Calculated properties

orthorhombic Rh2La2Sb (Immm) | OFR2 | calculated band-gap energy 0.00 eV
orthorhombic ZnHg3CdS5 (Imm2), at p = 2 GPa | Stillinger-Weber (force field) (remark: without LO-TO splitting) | ω_max(Γ) 447 1/cm
tetragonal Ni2PtMo (I-4m2) | DFT (PBEsol) | bulk elastic modulus 276 GPa
orthorhombic Ag2S (P212121) | HISS | volume per atom 18.5 Å3/atom; vs experiment: Ag2S (P21/c): volume = 18.95 Å³/atom (diffraction)
monoclinic LaYSbBi (Cm) | optB88-vdW | density of states within about 0.4 eV of the Fermi energy 0.174 states/eV per atom
trigonal Ti2ZrS3Se3 (P3m1) | r2SCAN meta-GGA (remark: doubtful: it includes the strain energy of another functional's geometry) | heat of formation -1.44 eV atom⁻¹
Ga2Al3P3As2 (R3m), +0.5% biaxial strain in the (0001) plane | DFT (PBEsol) | volume per atom 21.4 Å3/atom
BaCaNi2Ru2Ge4 (C222) | vdW-DF3-opt1 | volume per atom 18.3 Å3/atom
tetragonal ZnAl (I41/amd) | DFT (PBEsol) | resistivity ρ at 300 K 3.7 μΩ-cm
rhombohedral Al2Ga2P3Sb (R3m), strained +2.25% in shear between [0001] and [1-100] | GW (G0W0 from HSE06) | calculated Eg^dir 1.303 eV
Ba3SrZn4O8 (Pm) | HSE06 hybrid DFT | calculated band-gap energy 3.82 eV
rhombohedral Ir4Sb4Se3S (R3) | HSE06 hybrid DFT (remark: without LO-TO splitting) | ω_max(Γ) 342 1/cm
MgAg2SiTe4 (I-42m), -3% biaxial strain in the (100) plane | HSE06 hybrid DFT | calculated Eg^dir 1.340 eV | elastic strain energy 7.933 meV atom⁻¹ | average in-plane normal stress (+ tensile, − compressive) -1.360 GPa
rhombohedral RhKF6 (R-3) | r2SCAN meta-GGA | lowest optical-branch frequency at the BZ center (negative for an imaginary mode) -823.7 1/cm
tetragonal InV2 (I4/mmm), -1% (001) biaxial strain | DFT-LDA | density of states within about 0.2 eV of the Fermi energy 0.680 states/eV per atom | mean Fermi speed 3.564 10⁵ m/s | elastic strain energy 2.948 meV atom⁻¹ | average in-plane normal stress (+ tensile, − compressive) -3.088 GPa
Ge5SSe3Te (R3m), +0.5% biaxial strain in the (0001) plane | PET-OMAD-S (machine-learned potential) | lowest optical-branch frequency at the BZ center (negative for an imaginary mode) 42.24 1/cm
Mg4Pt3AuGa2 (C2) | DFT (PBEsol) | density of states within about 0.4 eV of the Fermi energy 0.314 states/eV per atom | Hill-averaged shear modulus GH 43.47 GPa | Young's modulus E in the Hill approximation 114.6 GPa | maximum zone-centre vibrational frequency of the computational cell 293.1 1/cm | enthalpy of mixing ΔH_mix from the Immm end members Mg2Pt2Ga and Mg2Au2Ga -6.032 meV atom⁻¹ | polycrystalline Poisson's ratio ν (Hill average) 0.318
tetragonal InAu4Ni (P4/mmm) | DFT-LDA | heat of formation -0.01 eV atom⁻¹
cubic GaCu3 (Fm-3m) | DFT (PBEsol) | density of states within about 0.2 eV of the Fermi energy 0.267 states/eV per atom | mean Fermi speed 11.77 10⁵ m/s
orthorhombic Rh6AsP3 (Fmm2) | r2SCAN meta-GGA | heat of formation -0.69 eV atom⁻¹
monoclinic Pb6SeSTe4 (C2/m) | HSE06 hybrid DFT | calculated band-gap energy 1.02 eV
monoclinic Mg2SrCs2S4 (C2/m), -1.6% (001) biaxial strain | r2SCAN meta-GGA | volume per atom 29.2 Å3/atom
monoclinic Re3S4SeTe (Cm) | HSE06+D3(BJ) | calculated band-gap energy 0.00 eV
trigonal PbHf2Ba3O9 (P-3m1) | DFT (PBEsol) (remark: without LO-TO splitting) | ω_max(Γ) 783 1/cm
tetragonal Au2PtY (P4/mmm) | PET-OMAD-S (machine-learned potential) | c44 26.47 GPa | polycrystalline Poisson's ratio ν (Hill average) 0.411 | longitudinal acoustic velocity (polycrystalline average) 3.397 km/s | shear sound speed (polycrystalline) 1.319 km/s | elastic Debye temperature θD 169.4 K
orthorhombic Lu2S2Te (Immm) | DFT (PBEsol) (remark: doubtful) | isotropic average of the lattice thermal conductivity tensor at 300 K 3.429 W/(m·K) | orientation-averaged phonon thermal conductivity at 300 K for isotopically pure material 3.449 W/(m·K)
hexagonal AgCs3Te (P63/m), -1% uniaxial strain parallel to [0001] | r2SCAN meta-GGA (remark: doubtful) | density of states within about 0.2 eV of the Fermi energy 0.345 states/eV per atom
MgZn3Se2Te2 (P3m1), -1.2% biaxial strain in the (0001) plane | evGW@r2SCAN | calculated Eg^dir 2.282 eV
trigonal ReNb2ZrS8 (P3m1), +1.6% equibiaxial strain in (0001), other strain components zero | HISS | largest local spin magnetic moment μ_spin 0.691 μB
tetragonal CuMnN (P4/nmm), at p = 12 GPa | r2SCAN+SOC | density of states within about 0.2 eV of the Fermi energy 0.366 states/eV per atom | largest local spin magnetic moment μ_spin 3.270 μB | largest single-atom μ_orb (magnitude) 0.011 μB
tetragonal HgCs2GeSe4 (I-42m), -3.6% uniaxial strain parallel to [110] | r2SCAN meta-GGA | cell length a 8.585 Å | lattice constant c 7.142 Å | ρ_calc 5.404 g/cm3 | mean NN distance 2.728 Å | minimum first-shell distance around Hg 2.736 Å | distance from mercury to the furthest atom in its first coordination sphere 2.741 Å
tetragonal SnZr2 (I4/mmm), using the Ta2Sn cell parameters | r2SCAN meta-GGA | density of states within about 0.2 eV of the Fermi energy 0.646 states/eV per atom | mean Fermi speed 3.610 10⁵ m/s